DFT results

[DFT-r2SCAN] Sn2GeSiO8 (Pmmm, #47): mean electron effective mass = 0.25 electron masses
[WC] LaSbIn2O6 (P-3m1, #164): mean electron effective mass = 0.65 electron masses
[DFT-PBE] GaInCu2O4 (P-3m1, #164): mean electron effective mass = 0.44 electron masses
[DFT-PBEsol] MoTe2 (molybdenum ditelluride), two-dimensional structure (remark: doubtful): mean electron effective mass = 0.58 electron masses
[PBEsol+D3] B1 silver chloride, -0.75% uniaxial strain along [110]: mean electron effective mass = 0.25 electron masses [experiment: unstrained AgCl (Fm-3m): electron mass 0.302 m_e]
[DFT-PBE] HgCd3Te4 (Pm, #6) (remark: doubtful: the gap is so narrow that the bands may be inverted): mean electron effective mass = 0.03 electron masses
[vdW-DF-cx] NbTaO5 (Pm, #6), -3% uniaxial strain along [001] (remark: doubtful): mean electron effective mass = 0.79 electron masses
[DFT-PBE] ScLaBaO4 (I4mm, #107): mean electron effective mass = 0.66 electron masses
[PBE+D3] Ga4CaO7 (C2/c, #15), +1% biaxial strain in the (001) plane: mean electron effective mass = 0.35 electron masses
[DFT-r2SCAN] Al2AsSb (P3m1), -1% uniaxial strain along [0001]: mean electron effective mass = 0.13 electron masses
[GLLB-SC] Hf2SSe3 (P3m1, #156): mean electron effective mass = 0.49 electron masses
[DFT-PBE] Bi3V3N8 (Pm), -1.2% uniaxial strain along [100] (remark: doubtful): mean electron effective mass = 0.68 electron masses